DFT results

In the lab, Zr3N4 (I-43d) shows a volume of 10.94 Å³/atom (diffraction). trizirconium tetranitride in C2/m was studied in DFT (r2SCAN), where its volume equals 13.6 Å³/atom.

Within hybrid DFT (HSE06), NaRhTe$_{2}$ in R3m is found to have a formation energy of -0.77 eV/atom.

Within rVV10, LiHgBr$_{3}$ in C2/m ((001)-plane biaxial strain: -0.5%) (remark: without LO-TO splitting) is found to have a highest zone-center phonon of 272 cm-1.

MgHfAuZn in F$\bar{4}$3m was studied in PET-OMat-S (machine-learned potential), where its longitudinal speed of sound in a polycrystal equals 3.924 km/s, its transverse speed of sound in a polycrystal equals 2.069 km/s and its elastic Debye temperature equals 262.2 K.

Within DFT (PBEsol), GaAlO$_{2}$ in R$\bar{3}$m (uniaxial [1$\bar{1}$00] strain of +1.2%) (remark: without LO-TO splitting) is found to have a highest zone-center phonon of 693 cm-1.

Heusler HfPd$_{2}$Sn in Fm$\bar{3}$m was studied in PET-OMat-S (machine-learned potential) (remark: without LO-TO splitting), where its highest zone-center phonon equals 138 cm-1.

HfZrTiN3 in P-3m1 was studied in DFT (r2SCAN), where its density of states within about 0.4 eV of the Fermi level equals 0.338 states/eV per atom.

BaCu2O2 in I41/amd was studied in DFT (PBEsol) (remark: without LO-TO splitting), where its highest zone-center phonon equals 609 cm-1.

Within DFT (r2SCAN), CuAgIn$_{2}$S$_{4}$ in I$\bar{4}$ is found to have a volume of 22.8 Å³/atom.

AlNbO4 in I41md was studied in DFT (r2SCAN), where its formation energy equals -3.04 eV/atom.

BaCa$_{2}$PAs in P4mm was studied in DFT (PBEsol), where its volume equals 35.1 Å³/atom.

PtSi$_{2}$ in Pnnm was studied in MS-B86bl, where its density of states within about 0.2 eV of the Fermi level equals 0.302 states/eV per atom.